Calculated properties

Formula & Symmetry & System & Theory & Result & experimental value \\
\hline
BaFeGaO4 & C2 & - & r2SCAN+rVV10 & max. atomic moment 3.51 μB; magnetic polarization J 0.00 T; energy by which FM order is favored over the best competing order -322 meV per magnetic atom & - \\
hexagonal LaNi$_4$B & P6/mmm & - & r²SCAN & bulk modulus 154 GPa & - \\
rhombohedral Fe$_2$Co$_4$NiGa$_3$ & R$\bar{3}$m & - & GGA-PBEsol & magnetic moment per atom 0.00 μ_B/atom & - \\
tetragonal TlCuS & P4/nmm & compare: structure & RPBE & GGA-RPBE atomic volume 29.30 Å^3/atom; ΔE$_f$ (RPBE) -0.241 eV per atom & formation enthalpy = -88.31 kJ/mol (298 K, EMF of cells with a Cu+ solid electrolyte) \\
PrCdSb2 & P4/nmm & - & r2SCAN+rVV10 & volumetric mass density 7.57 g/cm3; energy relative to the most stable decomposition products 54 meV per atom; electronic density of states at the Fermi level N(E$_F$) 0.58 per eV per atom & - \\
orthorhombic BiCuI$_4$ & Imma & - & r2SCAN+rVV10 & E$_{form}$ -0.35 eV per atom & - \\
monoclinic FeTh$_2$S$_5$ & C2/c & - & r2SCAN+rVV10 & volumetric mass density 6.62 g/cm3; energy relative to the most stable decomposition products 10 meV per atom; cohesive energy of the solid 6.00 eV per atom & - \\
hexagonal NiPtO$_2$ & P6$_3$/mmc & - & r²SCAN & volumetric mass density 11.15 g/cm3; cohesive energy of the solid 4.93 eV per atom; electronic density of states at the Fermi level N(E$_F$) 0.427 per eV per atom & - \\
monoclinic PmBiO$_3$ & C2 & - & r²SCAN & volumetric mass density 8.73 g/cm3; energy relative to the most stable decomposition products 64 meV per atom & - \\
tetragonal KAg$_2$NbSe$_4$ & I$\bar{4}$2m & - & HSE & calculated E$_g$ 0.63 eV & - \\
hexagonal Li$_3$(SO$_4$)Br & P6$_3$mc & - & GGA-PBE & V/N 13.9 Å^3/atom & - \\
monoclinic ordered CsGa$_{0.5}$Al$_{0.5}$H$_2$ & P2$_1$/m & - & HSE & calculated smallest direct gap 1.40 eV & - \\